optB88-vdW predicts that AsNS2F6 in C2/m, No. 12 has a volume of 15.2 Å³ per atom. r²SCAN+D3(BJ) gives HfSnS2Se2 in Cm, No. 8 a volume of 24.6 Å³ per atom. In experiments on CuAl (C2/m), the volume is 14.03 Å³/atom (diffraction). LDA predicts that CuAl in Pm-3m, No. 221 has a volume of 12.6 Å³ per atom. r2SCAN predicts that Ag2CdTiSe2Te2 in Fmm2 has a volume of 29.4 Å³ per atom. PBEsol predicts that TiTaCu in P4/nmm, No. 129 has a volume of 15.1 Å³ per atom. optB88-vdW predicts that Zn2STe in P3m1, No. 156 has a volume of 25.0 Å³ per atom. LAK predicts that ScZr5 in P-62m, No. 189 has a volume of 24.9 Å³ per atom. r2SCAN gives Co5Ir in C2/m (remark: doubtful) a volume of 11.7 Å³ per atom. AM05 predicts that CoNi2Ga3 in P4/mmm (at 6 GPa) has a volume of 11.3 Å³ per atom. rSCAN gives MgHfPdIn in F-43m a volume of 19.0 Å³ per atom. PBEsol gives Hg2As3P in Pc, No. 7 a volume of 25.9 Å³ per atom. TM gives ZnAl2SnN4 in I-4, No. 82 a volume of 11.8 Å³ per atom. GFN1-xTB (tight binding) predicts that VTi3C2N2 in P4/mmm has a volume of 8.9 Å³ per atom. Experiment gives SiO2 (P41212) a volume of 14.11 Å³/atom (10 K, diffraction). LDA gives α-cristobalite SiO2 in P41212 a volume of 13.9 Å³ per atom. r2SCAN predicts that LiYPtSn in F-43m has a volume of 18.8 Å³ per atom. LDA predicts that CoRu7 in Fm-3m, No. 225 has a volume of 12.8 Å³ per atom. PET-OMAD-S (machine-learned potential) gives ZrAgGa2 in P4/mmm, No. 123 (biaxially strained by +1.5% in the (001) plane) a volume of 17.3 Å³ per atom. PBEsol gives AuIn2Cu2Sb in R-3m, No. 166 a volume of 19.6 Å³ per atom. rMS-RPBEl gives γ-Ge3N4 in Fd-3m a volume of 10.1 Å³ per atom. HISS predicts that In3AlAs4 in Pmm2, No. 25 has a volume of 26.4 Å³ per atom. MS1 gives Au2ZrAl in P4/mmm, No. 123 a volume of 17.4 Å³ per atom. PBEsol gives Al5P4As in Imm2, No. 44 (8 GPa) a volume of 19.3 Å³ per atom. HSE06 gives LaPdMnGe2 in F222, No. 22 a volume of 19.7 Å³ per atom. PBEsol predicts that Zn3S2Se in R3m (+4.5% biaxial strain in the (0001) plane) has a volume of 21.4 Å³ per atom.